Simulation summary

Within r2SCAN+rVV10, rhombohedral BiAlMg2O6 (#146) ((0001) biaxial strain, ε = -0.8%) is found to have a computed band gap E_g of 2.33 eV.
Within HSE06, tetragonal Mn5VTa4 (#123) ((001) biaxial strain, ε = +2%) is found to have a computed band gap E_g of 0.00 eV.
orthorhombic Sr2Si3 (#63) ((001) biaxial strain, ε = -2.4%) was studied in r²SCAN, where its computed band gap E_g equals 0.00 eV.
Within HSE06, tetragonal InCd2LiSe4 (#121) is found to have a computed band gap E_g of 2.10 eV.
monoclinic CaCu2GeTe4 (#5) was studied in HSE06, where its computed band gap E_g equals 0.66 eV.
Within HSE06, rhombohedral TiSnO3 (#167) is found to have a computed band gap E_g of 1.72 eV. As measured, TiSnO3 (R-3) has a band gap of 1.82 eV (powder, diffuse reflectance).
Within HSE06, LiNbO3-type zinc metagermanate is found to have a computed band gap E_g of 3.63 eV.
Within DD-r2SCANH, monoclinic C10H6Tl2F4N4 (#12) (at a pressure of 3 GPa) is found to have a computed band gap E_g of 3.81 eV.
rhombohedral RuLaBa2O6 (#148) (under uniaxial strain of +3% in the [0001] direction, other dimensions fixed) was studied in GW (G₀W₀@r2SCAN), where its computed band gap E_g equals 1.89 eV.
CdI2-type SiS2 (P-3m1) was studied in optB88-vdW, where its computed band gap E_g equals 1.39 eV.
monoclinic Bi4SSeTe4 (#8) was studied in HSE06+D3(BJ), where its computed band gap E_g equals 1.11 eV.
Within PBEsol+DMFT, L12 FeNi3 (#221) is found to have a computed band gap E_g of 0.00 eV.
Within MS0, orthorhombic InAlGa6SrBa (#44) ((010) biaxial strain, ε = +2%) is found to have a computed band gap E_g of 0.00 eV.
Na2SnBr4 (Cmmm) was studied in HSE06, where its computed band gap E_g equals 3.39 eV.
monoclinic C5H11NO5 (#9) (at a pressure of 6 GPa) was studied in HSE06+D3, where its computed band gap E_g equals 6.70 eV.
Within PBE0, tetragonal CdTeMoO6 (#113) is found to have a computed band gap E_g of 5.07 eV. In the lab, it shows a band gap of 3.59 eV (tetragonal).